Simulation summary

[HSE] Be3N2 (#194), under biaxial strain of -1.2% in the (0001) plane: average volume per atom = 7 Å3/atom; vs measured: unstrained Be3N2 (Ia-3): volume = 6.75 Å³/atom (diffraction)
[MACE-MPA-0 (machine-learned potential)] Ag2Nb3 (#139): min. optical phonon freq. at Γ (imag. as negative) = 94.14 cm-1